Simulation summary

formula  symmetry  case  method  theoretical energy gap [eV]  experiment
orthorhombic AuS$_2$Cl  C222$_1$, no. 20  on the lattice of AuS2Br  rev-vdW-DF2  1.1  -
monoclinic Rb$_2$Si$_2$Se$_5$  C2/c, no. 15  -2.4% biaxial strain in the (001) plane  GW (G0W0 from PBEsol)  3.8  -
rhombohedral ordered Cd$_{0.5}$Zn$_{0.5}$Se$_{0.5}$Te$_{0.5}$  R3m, no. 160  -  evGW@r2SCAN  1.1  -
Ag2SnCl6  R-3  -3% biaxial strain in the (0001) plane  DD-PBE0  3.9  -
orthorhombic ordered SrCaSi$_{0.5}$Ge$_{0.5}$  Imma, no. 74  -  r²SCAN  0.6  -
monoclinic C$_5$H$_4$Br$_2$OS$_2$  C2/c, no. 15  -  LDA  2.5  -
orthorhombic La$_4$PdAg$_3$  Pmm2, no. 25  -0.75% biaxial strain in the (001) plane  HSE  0.0  -
Y₄AlBi₅  I4/m  -  HSE  0.0  -
cubic Fe$_3$Al (triiron aluminide)  Fm$\bar{3}$m, no. 225  -3.6% uniaxial strain along [111]  TM  0.0  unstrained Fe3Al (Fm-3m): band gap 0 eV (metallic, no gap)
monoclinic La$_4$Zn$_4$Mg$_3$In  Pm, no. 6  on the lattice of La4Zn4Al3In  GGA-PBEsol  0.0  -
TiNi3SiGe  P-6m2  at 2 GPa  GGA-PBEsol  0.0  -
monoclinic Ga$_3$SiCP$_2$N  Pm, no. 6  -  r²SCAN  0.7  -
MgCu2SnTe4  I-42m  -  LDA  0.0  -
Sr2ZrNi3Sb4  P-4m2  -  AM05  0.0  -
post-perovskite MgGeO3  Cmcm  -  HSE  4.8  MgGeO3 (Pbca): optical gap 5.68 eV (polycrystal, 295 K, diffuse reflectance)
monoclinic ordered In$_{0.6}$Al$_{0.2}$Ga$_{0.2}$P$_{0.2}$As$_{0.8}$  C2, no. 5  -  HLE17  0.5  -
monoclinic C$_{12}$Cl$_8$N$_4$S$_2$  C2/m, no. 12  at 3 GPa  HISS  1.4  -
Ca2Nb2SnGe  Cmcm  -0.5% uniaxial strain along [010]  r²SCAN  0.0  -
tetragonal PbSnO$_3$ (lead metastannate)  I4/mcm, no. 140  -0.75% biaxial strain in the (001) plane  HSE  3.1  unstrained PbSnO3 (Fd-3m): band gap 2.8 eV (powder, UV-vis diffuse reflectance)
monoclinic ordered In$_{0.125}$Al$_{0.875}$As$_{0.875}$P$_{0.125}$  Cm, no. 8  at 8 GPa  HSE  1.8  -
monoclinic CaSnCl$_4$  C2/m, no. 12  on the lattice of CaSnBr4  DD-RSH-CAM  5.2  -
YCo2NiGa4  R-3m  -  HSE03  0.0  -
La2CoPtGa4Al8  I4/mmm  -  vdW-DF3-opt1  0.0  -
orthorhombic Li$_3$PSe$_4$ (lithium tetraselenophosphate)  Pmn2$_1$, no. 31  -1.6% biaxial strain in the (010) plane  HISS  3.3  -
tetragonal ordered Sn$_{0.5}$Si$_{6.5}$Pb  P$\bar{4}$2m, no. 111  -2.4% biaxial strain in the (001) plane  r²SCAN  0.0  -
tetragonal Al$_2$SSe$_2$  I4$_1$md, no. 109  -  GGA-PBEsol  2.5  -
tetragonal ordered SrZr$_{0.5}$Ti$_{0.5}$O$_3$  P4/mmm, no. 123  -  LDA+U  2.1  -
monoclinic NbV$_8$Mo  C2/m, no. 12  -  HISS  0.0  -
orthorhombic ordered Hg$_{0.5}$Zn$_{0.5}$Se  Pmc2$_1$, no. 26  -  HSE  0.9  -
C10H4Br2N4S4  P21/c  at 3 GPa  HISS  2.0  -
trigonal HfSn$_2$S$_6$  P$\bar{3}$1m, no. 162  -  HSE  1.5  -
rhombohedral Y$_3$Sc$_3$Al$_2$N$_8$  R3m, no. 160  -  HISS  1.6  -